First-principles data

When NbGaSi (space group #63) is calculated with a learned potential, on a structure that the potential relaxed and DFT didn't, the volume of the MLFF-optimized structure without DFT optimization is 15.29 Å³/atom, the E_f (MLIP energy and geometry, not DFT-relaxed) is -0.475 eV atom⁻¹ and the energy relative to competing phases from a machine-learning potential, on a geometry optimized with the potential but not with DFT is 23 meV atom⁻¹.

When CdSnGeP2Cl2 (space group #156) is calculated with r2SCANh, the theoretical smallest direct gap is 1.54 eV, the mass per unit volume is 3.98 g/cm^3 and the formation energy with respect to competing phases is 60 meV atom⁻¹.

We ran r2SCAN meta-GGA on PdPo7O16 (space group P-1) and found that its formation enthalpy is -1.0 eV atom⁻¹.

When the (110) surface of AlTa2O6 (space group P42/mnm) is calculated with r2SCAN meta-GGA, the surface energy σ is 0.9 J m-2.

When hexagonal gallium mononitride (temperature: 300) is calculated with Boltzmann equation in the hybrid HSE06, the average lattice thermal conductivity at 300 K (HSE06) is 235.1 W m-1 K-1, the lattice thermal conductivity along the least conductive direction at 300 K (BTE, HSE06) is 231.85 W m-1 K-1, the ratio of maximum to minimum directional lattice thermal conductivity at 300 K from the Boltzmann transport equation with HSE06 is 1.02, the mean ratio of phonon linewidth to phonon frequency at 300 K from the Boltzmann equation with HSE06 force constants is 0.18 % and the wave-like tunneling fraction of κL at 300 K from the Boltzmann transport equation with HSE06 is 0.02 %. When it is measured, the thermal conductivity is 210 W/(m K) (hexagonal).

When SrThAsP (space group #160) is calculated with a fit to the RPA's screening (on r2SCAN's bands), the reciprocal screening length is 1.24 Å⁻¹.

We ran DFT (PBEsol) on La4In3 (space group #148) and found that its mass per unit volume is 7.20 g/cm^3, its formation energy with respect to competing phases is 27 meV atom⁻¹ and its electronic density of states at the Fermi level N(EF) is 1.01 per eV per atom.

We ran r2SCAN meta-GGA on PtAlSi (space group #216) and found that its modulus of elasticity in shear is 44 GPa and its elastic modulus (E) is 120 GPa.

We ran r2SCAN meta-GGA on SrCa2 (space group #71) and found that its vF (rms) is 4.48 10⁵ m/s, its plasma frequency ωp along a is 3.56 eV, its b-axis plasma energy ħω_p is 3.58 eV and its c-axis plasma frequency is 3.87 eV.

When YAsO3 (space group #14) is calculated with r2SCAN meta-GGA, the volume is 13 Å³/atom.

We ran HSE06, of the electrons alone, at long wavelengths on HfTaO3N (space group P21) and found that its refractive index anisotropy (Δn) is 0.106 and its RI is 2.345.

We ran r2SCAN meta-GGA on La2C2N (space group #141) and found that its total magnetic moment per atom is 0.0 μB/atom.

We ran r2SCAN meta-GGA on Al2Mo3O12 (space group Pbcn) and found that its total magnetic moment per atom is 0.0 μB/atom.

When AgAl4Sb3Te2 (space group #119) is calculated with DD-r2SCANH with spin-orbit coupling, the lowest direct band-to-band transition energy minus band gap in DD-r2SCANH is 0.00 eV.

We ran Boltzmann equation in PET-MAD, on a structure that the potential relaxed and DFT didn't on Mg3Be2Te2Se3 (space group #160) (temperature: 300) and found that its direction-averaged lattice thermal conductivity at 300 K from the phonon BTE with a machine-learning interatomic potential is 18.69 W m-1 K-1, its highest principal lattice thermal conductivity at 300 K from the Peierls–Boltzmann equation with a machine-learned force field is 22.11 W m-1 K-1, its smallest eigenvalue of κ_lat (ML potential, phonon BTE, T = 300 K) is 11.85 W m-1 K-1, its highest-to-lowest directional ratio of lattice thermal conductivity κl at 300 K obtained by solving the BTE with a machine learning potential (MLP) is 1.87, its MLIP-BTE average κ_lat at 300 K with no isotope scattering is 20.83 W m-1 K-1 and its mean relative phonon linewidth at 300 K (BTE, machine-learning potential) is 0.65 %.

We ran r2SCAN meta-GGA on Al9O3N7 (space group #160) and found that its modulus of elasticity in shear is 124 GPa and its elastic modulus (E) is 311 GPa.

We ran r2SCAN meta-GGA on MgHfS3 (space group #148) and found that its formation enthalpy is -1.7 eV atom⁻¹.

We ran HSE06, intrinsic part, bands filled at 300 K on Ag2Sn2Te3 (space group #14) and found that its σSH (HSE06) is 7 ħ/e S/cm and its unconventional spin Hall conductivity (HSE06, spin polarisation along the spin flow) is 9 ħ/e S/cm.

When Cu3MoO6 (space group #205) (temperature: 300) is calculated with Boltzmann equation in r2SCAN+U (remark: without scattering by spins), the average lattice thermal conductivity at 300 K from the Boltzmann transport equation with r2SCAN+U is 1.63 W m-1 K-1, the smallest principal value of the lattice thermal conductivity tensor at 300 K from the Boltzmann transport equation with r²SCAN+U is 1.63 W m-1 K-1 and the ratio of κph along the most conductive direction to that along the least conductive (300 K, Boltzmann equation, r²SCAN+U) is 1.00.

When lithium aluminum diselenide (LiAlSe2) (space group #115) (temperature: 300, grain: 20) is calculated with Boltzmann equation in r2SCAN+rVV10, the lattice thermal conductivity (κxx + κyy + κzz)/3 at 300 K (r2SCAN, BTE) is 21.77 W m-1 K-1, the lattice thermal conductivity along the least conductive direction at 300 K (BTE, r2SCAN) is 9.37 W m-1 K-1, the ratio of maximum to minimum directional lattice thermal conductivity at 300 K from the Boltzmann transport equation with the r2SCAN functional is 2.99, the average frequency-normalised phonon linewidth at 300 K (Boltzmann transport, r2SCAN) is 0.60 %, the coherence fraction κC/(κP + κC) at 300 K from r2SCAN BTE calculations is 0.00 % and the direction-averaged lattice thermal conductivity κL for 20 nm grains at 300 K from dispersion-corrected r2SCAN is 5.2 W m-1 K-1.

When WSb2O6 (space group #42) is calculated with r2SCAN meta-GGA, the theoretical energy gap is 2.6 eV. In the lab, WSb2O6 (P-1) shows a band gap of 2.42 eV (nanostructure, UV-vis absorption edge of a suspension).

We ran r2SCAN meta-GGA on Sc2N4S (space group #227) and found that its mass per unit volume is 4.03 g/cm^3, its formation energy with respect to competing phases is 655 meV atom⁻¹, its atomization energy per atom is 5.01 eV atom⁻¹ and its electronic density of states at the Fermi level N(EF) is 0.25 per eV per atom.

We ran r2SCAN+rVV10 on CsAu3(0001) surface (space group #189) and found that its WF is 1.5 eV.

We ran HSE06 hybrid DFT on Mg3NiO4 (space group #139) and found that its maximum phonon frequency ω_max at Γ (HSE06, no NAC) is 654 1/cm, its HSE06 IIR of the most intense line is 1557 km/mol per formula unit, its volume-normalized sum of all IR mode intensities calculated with HSE06 is 63.97 km/mol per Å³, its HSE06 IR intensity ratio I_max/ΣI is 33 % and its HSE06 frequency of the most intense IR mode is 408 1/cm.

We ran r2SCAN meta-GGA on YGe2Si6O (space group #166) and found that its formation enthalpy is -0.7 eV atom⁻¹.

When Bi3IrO7 (space group Cmcm) is calculated with r2SCAN meta-GGA, the formation enthalpy is -1.1 eV atom⁻¹.

We ran r2SCAN meta-GGA on LaCuO2 (space group #194) (temperature: 300) and found that its lattice thermal conductivity along [001] at 300 K obtained by solving the BTE with r2SCAN force constants is 15.44 W m-1 K-1.

We ran r2SCAN meta-GGA on Mg6Ti2VO5N4 (space group P2/c) and found that its theoretical smallest direct gap is 0.17 eV.

We ran HSE06 hybrid DFT on Cu2CdBS3Br (space group Pmn21) and found that its volume is 19 Å³/atom.

When InAl2Sb3 (space group #36) is calculated with r2SCAN+rVV10, the total magnetic moment per atom is 0.0 μB/atom.

We ran r2SCAN meta-GGA on CuMoO2 (space group #166) and found that its bulk modulus B is 215 GPa.

When ScCm7Mo6O30 (space group #148) is calculated with r2SCAN+U, the volume is 13 Å³/atom.